crystal & space group & case & expt. & theory & remark & result \\
\hline
Ru$_{4}$Co$_{3}$ & No. 166 & - & - & DFT-LDA & - & DOS near E$_{F}$ (about ±0.2 eV) 1.440 states/eV per atom; spin polarisation near the Fermi level 4.10 %; largest single-site spin moment (m$_{max}$) 0.350 μ_B \\
ZrTaC$_{2}$ & No. 166 & - & - & DFT (PBE) & - & DOS near E$_{F}$ (about ±0.2 eV) 0.290 states/eV per atom; average Fermi velocity 7.126 10⁵ m/s \\
SnBiSbSe$_{4}$ & No. 160 & -2% strain applied along the [0001] axis & - & DFT (PBEsol) & - & DOS near E$_{F}$ (about ±0.2 eV) 0.296 states/eV per atom; elastic strain energy 1.073 meV/atom; σ$_{uniaxial}$ (tensile > 0) -0.619 GPa \\
L10 NiFe & No. 123 & - & Fe0.5Ni0.5 (alloy, Fm-3m): ordered moment = 2.6 μB (for Fe, neutron diffraction and magnetometry) & DFT (PBE) & - & DOS near E$_{F}$ (about ±0.2 eV) 0.614 states/eV per atom; average Fermi velocity 4.616 10⁵ m/s; spin polarisation near the Fermi level -28.86 %; largest single-site spin moment (m$_{max}$) 2.567 μ_B \\
Mg$_{2}$CdZnSe$_{4}$ & No. 123 & (110) in-plane biaxial strain of -1.5% & - & DFT (PBE) & doubtful & DOS near E$_{F}$ (about ±0.2 eV) 0.107 states/eV per atom \\
TiPtS2Se2 & P-3m1 & on the lattice of SnPtS2Se2 & - & WC & doubtful & DOS near E$_{F}$ (about ±0.2 eV) 0.223 states/eV per atom \\
rocksalt LaTe & No. 225 & - & - & DFT (PBE) & - & DOS near E$_{F}$ (about ±0.2 eV) 0.726 states/eV per atom; average Fermi velocity 6.164 10⁵ m/s \\
Ti2TaNbN4 & P2/m & at 12 GPa & - & DFT (PBEsol) & - & DOS near E$_{F}$ (about ±0.2 eV) 0.416 states/eV per atom \\
CsCl-type AgZn & - & -1% strain applied along the [111] axis & - & DFT (PBEsol) & - & DOS near E$_{F}$ (about ±0.2 eV) 0.242 states/eV per atom; average Fermi velocity 14.63 10⁵ m/s; elastic strain energy 0.703 meV/atom; σ$_{uniaxial}$ (tensile > 0) -1.564 GPa \\
Zn3In & I4/mmm & - & - & AM05 & - & DOS near E$_{F}$ (about ±0.2 eV) 0.282 states/eV per atom; average Fermi velocity 15.77 10⁵ m/s \\
Ta$_{3}$Zr$_{2}$NbN$_{3}$ & No. 8 & - & - & DFT-LDA & - & DOS near E$_{F}$ (about ±0.2 eV) 0.331 states/eV per atom \\
W$_{2}$MoN$_{3}$ & No. 38 & (010) in-plane biaxial strain of -3% & - & BLYP & - & DOS near E$_{F}$ (about ±0.2 eV) 0.540 states/eV per atom; elastic strain energy 42.72 meV/atom; avg. in-plane stress (+ = tension) -22.12 GPa \\
Cr$_{2}$Tl & No. 139 & - & - & DFT (PBE) & - & DOS near E$_{F}$ (about ±0.2 eV) 0.919 states/eV per atom; average Fermi velocity 2.988 10⁵ m/s \\
CrPd$_{3}$ & No. 166 & - & - & vdW-DF & not the ground state & DOS near E$_{F}$ (about ±0.2 eV) 1.221 states/eV per atom; average Fermi velocity 3.129 10⁵ m/s; spin polarisation near the Fermi level 28.25 %; largest single-site spin moment (m$_{max}$) 1.675 μ_B \\
AgAuNi$_{4}$Sn$_{4}$ & No. 6 & -1.2% strain applied along the [010] axis & - & DFT-LDA & - & DOS near E$_{F}$ (about ±0.2 eV) 0.353 states/eV per atom; elastic strain energy 0.797 meV/atom; σ$_{uniaxial}$ (tensile > 0) -1.524 GPa \\
KEuHfWO6 & F-43m & - & - & LAK & doubtful & DOS near E$_{F}$ (about ±0.2 eV) 0.249 states/eV per atom; spin polarisation near the Fermi level 8.73 % \\
cubic SrRuO$_{3}$ & No. 221 & under 10 GPa & SrRuO3 (Pnma) at ambient pressure: ordered moment = 1.4 μB (for Ru, neutron powder diffraction) & DFT-LDA & - & DOS near E$_{F}$ (about ±0.2 eV) 0.956 states/eV per atom; largest single-site spin moment (m$_{max}$) 0.001 μ_B \\
ilmenite TiFeO$_{3}$ & No. 148 & - & ordered moment = 4 μB (for Fe, approximate, neutron diffraction) & optB88-vdW & - & DOS near E$_{F}$ (about ±0.2 eV) 0.462 states/eV per atom; spin polarisation near the Fermi level -100 %; largest single-site spin moment (m$_{max}$) 3.551 μ_B \\
SnGeSi & No. 156 & uniaxial strain ∥ [11$\bar{2}$0]: -3%, transverse dimensions constant & - & DFT (PBEsol) & - & DOS near E$_{F}$ (about ±0.2 eV) 0.057 states/eV per atom; elastic strain energy 8.726 meV/atom; σ$_{uniaxial}$ (tensile > 0) -3.695 GPa \\
In$_{2}$AsN & No. 115 & - & - & vdW-DF & doubtful & DOS near E$_{F}$ (about ±0.2 eV) 0.134 states/eV per atom \\
IrOS & No. 65 & - & - & MS2 & - & DOS near E$_{F}$ (about ±0.2 eV) 0.534 states/eV per atom \\
Ru$_{4}$CuAl$_{5}$ & No. 187 & - & - & DFT-LDA & - & DOS near E$_{F}$ (about ±0.2 eV) 0.490 states/eV per atom \\
Sn4Ge3Si3 & Imm2 & +1.5% uniaxial strain along [001], other dimensions held & - & DFT (PBE) & - & DOS near E$_{F}$ (about ±0.2 eV) 0.088 states/eV per atom; elastic strain energy 1.525 meV/atom; σ$_{uniaxial}$ (tensile > 0) 1.257 GPa \\
TiTaAl$_{6}$ & No. 65 & (001) in-plane biaxial strain of -3% & - & DFT-LDA & - & DOS near E$_{F}$ (about ±0.2 eV) 0.301 states/eV per atom; elastic strain energy 32.26 meV/atom; avg. in-plane stress (+ = tension) -11.84 GPa \\